DFT results

Within DFT (r2SCAN), Ge₂SnC₃ (space group P3m1) (remark: doubtful: the gap is so narrow that the bands may be inverted) is found to have an electron effective mass of 0.36 m0.
ordered Sn₀.₅Ge₀.₅O₂ (space group I4₁md) was studied in DFT (PBEsol) (remark: without LO-TO splitting), where its ω_max(Γ) equals 798 cm-1.
Within DFT (PBEsol), hexagonal FeTe (uniaxially strained by +1% along [0001]) is found to have a unit cell dimension a of 3.998 Å, a cell parameter along the c axis of 5.026 Å, a crystal density of 8.757 g cm⁻³, an average nearest-neighbour interatomic distance of 2.570 Å, a minimum first-shell coordination distance d_min of Te of 2.628 Å and a maximum distance from Te to its first-shell neighbors of 2.628 Å. As measured, unstrained FeTe (NiAs type, P63/mmc) has a = 3.8, c = 5.65 Å. As measured, unstrained FeTe (P4/nmm) has a density of 6.8 g/cm³.
Within PET-OMAD-S (machine-learned potential), Pt₅S₄ (space group P2₁/c) is found to have a lowest zone-center optical phonon frequency (negative if imaginary) of 51.81 cm-1.
Within GFN1-xTB (tight binding), ordered Ge₀.₁Si₀.₉ (space group R3m) is found to have a polycrystalline transverse sound velocity of 4.317 km s⁻¹ and a Debye characteristic temperature from elastic data of 508.9 K.
L10 FePt (space group P4/mmm) (at 20 GPa) was studied in DFT (r2SCAN), where its magnetic moment per atom equals 1.71 μB/atom. Experiment gives FePt (P4/mmm) at ambient pressure a net moment of 1.7 μB/atom.
MoSTe (space group R3m) (-1% uniaxial strain along [1-100]) was studied in DFT (r2SCAN), where its calculated E_g equals 0.60 eV.
Within DFT (PBEsol), CuLaOSe (space group P4/nmm) (biaxial ε_∥ = -1.6%, (001) plane) (remark: without LO-TO splitting) is found to have an ω_max(Γ) of 456 cm-1.
Pd₂Pt (space group I4/mmm) (uniaxially strained by -2% along [100]) was studied in EAM (force field), where its strain energy equals 3.811 meV/atom and its longitudinal stress in uniaxial tension (+) or compression (−) equals -4.277 GPa.
Al4Se3S (space group P3m1) was studied in PBE+D3(BJ) (remark: without LO-TO splitting), where its ω_max(Γ) equals 471 cm-1.
Within DFT (PBEsol), NiIrSi₄ (space group P4/mmm) is found to have a calculated E_g of 0.00 eV.
Ga₂AgAu (space group Fm3̄m) was studied in MACE-MPA-0 (machine-learned potential), where its elastic stiffness constant C11 equals 67.07 GPa, its elastic stiffness constant C12 equals 71.46 GPa and its elastic stiffness constant C44 equals -1.35 GPa.
Within DFT (LDA), a sheet of ordered AlSe₀.₅S₀.₅ (strained +1% along both in-plane axes) is found to have an IP of 6.05 eV.
Within DFT (LDA), HfTiSi2 (space group P21/m) (+1.6% biaxial strain in the (001) plane, other dimensions held) is found to have a near-Fermi-level density of states (DOS, window half-width ≈ 0.2 eV) of 0.284 states/eV per atom.
Within PBEsol+D3, AlIn₆As₇ (space group R3m) is found to have a V/N of 27.4 Å³ per atom.
ordered In₀.₂₅Ga₀.₂₅Al₀.₅N (space group Cm) was studied in DFT (PBEsol), where its unit cell dimension a equals 11.90 Å, its b equals 3.223 Å, its cell parameter along the c axis equals 5.604 Å, its crystal density equals 5.144 g cm⁻³, its average nearest-neighbour interatomic distance equals 1.929 Å and its interaxial angle β in the conventional cell equals 117.8 °.
ordered Ga₀.₂₅Al₀.₇₅N (space group P4̄3m) was studied in AM05, where its hole effective mass (harmonic mean over directions) equals 0.634 m0.
HgBe2S2Se (space group Imm2) was studied in PW91 (remark: doubtful), where its electron effective mass equals 0.48 m0.
Within DFT (LDA), AlN (space group F4̄3m) is found to have a V/N of 10.2 Å³ per atom. In experiments on AlN (P63mc), the volume is 10.43 Å³/atom (diffraction).
ZrSn4S8Se2 (space group P3m1) (+1.5% biaxial strain in the (0001) plane) was studied in PBE+D3(BJ), where its ε_⊥ (normal to the (0001) plane) equals -1.244 %.
A sheet of TiVO4 was studied in DFT (PBEsol), where its unit cell dimension a equals 2.909 Å, its b equals 5.077 Å, its average nearest-neighbour interatomic distance equals 1.935 Å, its thickness t measured between outermost atomic centres equals 1.941 Å, its minimum first-shell coordination distance d_min of Ti equals 1.949 Å and its maximum distance from Ti to its first-shell neighbors equals 1.971 Å.
Within DFT (PBE), AlNbO4 (space group Imm2) (+2% biaxial strain in the (001) plane) (remark: doubtful) is found to have a hole effective mass (harmonic mean over directions) of 1.714 m0.
Within DFT (PBE), a sheet of InTe (+2% biaxial strain in its plane) is found to have an electron affinity χ of 4.32 eV.
Within DFT (LDA), AlP₃N₄ (space group Pmm2) is found to have a near-Fermi-level density of states (DOS, window half-width ≈ 0.2 eV) of 0.279 states/eV per atom.